Calculated properties

Crystal  Space group  Case  lab value  Theory  Remark  Result
CaSc4Pd5  -  (110) film, thickness: approx. 9 Å, indexing: ordered cell, substitution: La for outermost Ca  -  HSE06 hybrid DFT  -  electron work function 3.29 eV
cubic HfCrRuAl  F-43m, cubic  -  -  MACE-MPA-0 (machine-learned potential)  -  speed of sound (longitudinal, polycrystalline) 5.489 km s⁻¹; vt (polycrystal) 3.141 km s⁻¹; θD from the mean sound velocity 416.8 K
rhombohedral Rh3InGaS2  R-3m, rhombohedral  -  -  AM05  -  mean density of states in a window of roughly ±0.4 eV centred on EF 0.403 states/eV per atom
hexagonal Y4SnN2S  P-6m2, hexagonal  neutral yttrium vacancy defect (Vac_Y) (site 1 of 2), 32-atom simulation cell  -  DFT-LDA  -  mean density of states in a window of roughly ±0.4 eV centred on EF 0.322 states/eV per atom
scheelite-type ScVO4  -  (101) slab, d_slab = 4.4 Å  -  DFT (PBEsol)  -  electron affinity χ 4.15 eV
La2YCu3O6  C2/m  (110) surface, 7.2 Å film  -  DFT (PBEsol)  -  electron affinity χ 1.71 eV
orthorhombic CsRb4Br5  Immm, orthorhombic  -  -  DFT (PBEsol)  -  θD from the mean sound velocity 131.7 K
CuNi5Te8  I-4m2  Zn substituting for Ni (4-fold site), 1 in 10  -  GAM  -  mean density of states in a window of roughly ±0.4 eV centred on EF 0.668 states/eV per atom
hexagonal La2Cu3Ga6  P-62m, hexagonal  (10-10) slab, d_slab = 19.7 Å  -  HISS  -  mean density of states in a window of roughly ±0.2 eV centred on EF 0.464 states/eV per atom
tetragonal La2CuZn4Al3  P-4m2, tetragonal  neutral aluminum-on-lanthanum antisite defect (Al_La), pure-element reservoirs, 30-atom supercell  -  BLYP  doubtful: it includes the strain energy of another functional's geometry  energy of formation 2.72 eV
BaSrPd2P2  P-3m1  (11-20) surface, 6.2 Å film  -  DFT (PBEsol)  -  surface energy γ 1.05 J/m²
tetragonal Pd2AgCu3  P4/mmm, tetragonal  (101) slab, d_slab = 5.7 Å  -  TM  -  electron work function 4.60 eV
monoclinic Sc5Se8  C2/m, monoclinic  neutral scandium vacancy defect (Vac_Sc) (site 3 of 3), 26-atom simulation cell  -  DFT (PBEsol)  doubtful: the cell, or its vacuum, may be too small for this result  mean density of states in a window of roughly ±0.4 eV centred on EF 0.418 states/eV per atom
trigonal Ag3AlGa2S6  P31m, trigonal  -  -  PET-OMAD-S (machine-learned potential)  -  modulus of rigidity (Hill average) 26.40 GPa; modulus of elasticity (Hill average) 71.56 GPa; maximum zone-centre vibrational frequency of the computational cell 394.1 cm⁻¹; mixing energy relative to AgAlS2 and AgGaS2 in the P3m1 structure 0.270 meV atom⁻¹; Poisson's ratio νH in the Hill approximation 0.355; speed of sound (longitudinal, polycrystalline) 4.761 km s⁻¹
orthorhombic Pd5Ag  Cmmm, orthorhombic  (010) slab, d_slab = 11.7 Å  -  EAM (force field)  -  surface energy γ 1.72 J/m²
monoclinic VPt2Se4Te2  C2/m, monoclinic  neutral copper interstitial (Cu_i), pure-element reservoirs, 27-atom supercell  -  HSE06+D3(BJ)  doubtful: it includes the strain energy of another functional's geometry  energy of formation -0.10 eV
monoclinic AuCoS2  P2/c, monoclinic  -  -  DFT-LDA  doubtful: it includes the strain energy of another functional's geometry  formation energy -0.42 eV per atom
monoclinic Pd8Cu2In  C2/m, monoclinic  (100) slab, d_slab = 19.8 Å  -  DFT (PBEsol)  -  mean density of states in a window of roughly ±0.2 eV centred on EF 0.941 states/eV per atom
Sr2RuGaN  P4/mmm  neutral N vacancy, 30-atom cell  -  r2SCAN+SOC  -  mean density of states in a window of roughly ±0.4 eV centred on EF 0.570 states/eV per atom
Y2Rh3PdIn2  P3m1  neutral Y-on-In antisite (next to 6 Rh), 32-atom cell  -  MGGAC  -  mean density of states in a window of roughly ±0.4 eV centred on EF 0.569 states/eV per atom
FeB-type HfSi  -  -  -  DFT (PBEsol)  -  computed bandgap 0.00 eV
trigonal Nb10Sn7  P-31m, trigonal  neutral oxygen interstitial (O_i), 34-atom simulation cell  -  r2SCAN meta-GGA  -  mean density of states in a window of roughly ±0.4 eV centred on EF 0.609 states/eV per atom
monoclinic Hg3Zn2Se5  Cm, monoclinic  -  -  HSEsol  -  computed maximum gap around the Fermi energy 0.256 eV; computed energy separation between the highest filled and lowest empty states 0.256 eV
Mo3Pt2Cu3  P-4m2  -  -  HSE06 hybrid DFT  -  mean density of states in a window of roughly ±0.4 eV centred on EF 0.424 states/eV per atom
monoclinic Pd3Ni2  C2/c, monoclinic  neutral palladium vacancy defect (Vac_Pd) (next to 6 Ni and 6 Pd), 30-atom simulation cell  -  r2SCAN meta-GGA  -  mean density of states in a window of roughly ±0.4 eV centred on EF 0.928 states/eV per atom; degree of spin polarisation around EF -65.83 %; M_tot per cell 16.27 μ_B; maximum site-projected spin moment 1.097 μ_B
CoNi7  P-6m2  Fe substituting for Ni (site 1 of 3), 1 in 21  -  v2-sregTM  -  mean density of states in a window of roughly ±0.4 eV centred on EF 1.289 states/eV per atom; degree of spin polarisation around EF -73.00 %; M_tot per cell 21.48 μ_B; maximum site-projected spin moment 2.864 μ_B
Sc4Ru3Ga  R-3m  (10-10) surface, 6.5 Å film  -  DFT (PBEsol)  -  surface energy γ 2.07 J/m²
W3MoC4  -  (100) film, thickness ≈ 7 Å, indexed as {11-20} in the underlying hexagonal cell, V substituted for the outermost Mo  -  HSE06 hybrid DFT  -  electron work function 4.51 eV
monoclinic MgHgZnS3  C2, monoclinic  bismuth-on-mercury substitution (Bi_Hg), site fraction 1/5  -  r2SCAN meta-GGA  -  substitution energy 1.61 eV
rhombohedral MgSc2MnO6  R-3, rhombohedral  -  -  DSH  -  computed maximum gap around the Fermi energy 4.635 eV; computed energy separation between the highest filled and lowest empty states 4.635 eV; maximum site-projected spin moment 2.954 μ_B
ZrSiO4  I41/amd  Na substituting for Si, 1 in 6  undoped ZrSiO4 (I41/amd): band gap = 7.1 eV (estimate from synchrotron-excited luminescence spectra)  DD-RSH-CAM  doubtful  computed maximum gap around the Fermi energy 2.822 eV
Cr4GeSe8  F-43m  neutral Se-on-Cr antisite, 26-atom cell  -  DFT (PBEsol)  -  mean density of states in a window of roughly ±0.4 eV centred on EF 0.295 states/eV per atom; degree of spin polarisation around EF 46.68 %; M_tot per cell 19.66 μ_B; maximum site-projected spin moment 2.750 μ_B